Calculated properties

With hybrid DFT (HSE06), we obtain for 2H-AlN a computed direct band gap of 5.748 eV. When AlN (P63mc) is measured, the band gap is 5.9 eV.
With DFT (PBE), we obtain for an atomically thin sheet of GeSe (+1.5% equibiaxial in-plane strain) a computed direct band gap of 1.089 eV.
With DFT (PBEsol), we obtain for the Ta-Mo-Co compound TaMoCo₆ (P4/mmm, #123) (under 10 GPa pressure) an atomic volume of 11 Å3/atom.
Calculations on rock-salt SrS (Fm-3m) with DFT (PBEsol) yield an atomic volume of 27 Å3/atom. Experiment gives SrS (Fm-3m) a volume of 27.26 Å³/atom (diffraction).